GW (G₀W₀@PBE) run on ordered Sc0.5In0.5N (P3m1), at 5 GPa finished: computed bandgap energy = 2.31 eV
PBE0@PBE run on Zr2PbSrO6 (I-42m) finished: computed bandgap energy = 5.45 eV
DFT (PBEsol) run on NiRuGe2 (Pmc21), +2.4% biaxial strain in the (001) plane finished: computed bandgap energy = 0.00 eV
DFT (PBEsol) run on ordered Sc0.25Ga0.75N (P-6m2), at 4.5 GPa finished: computed bandgap energy = 1.04 eV
RPBE run on PdK2Br4 (P4/mmm) finished: computed bandgap energy = 1.22 eV; vs observed: optical gap = 1.82 eV (single crystal, 8 K, optical absorption)
DFT (PBEsol) run on Ge4C (I-4m2) finished: computed bandgap energy = 0.00 eV
HSE06@PBE run on AlGaB4N6 (Pm), -3% biaxial strain in the (001) plane finished: computed bandgap energy = 3.66 eV
HSE06@PBE run on Al3GaIn2N6 (P3m1), at 5 GPa finished: computed bandgap energy = 2.21 eV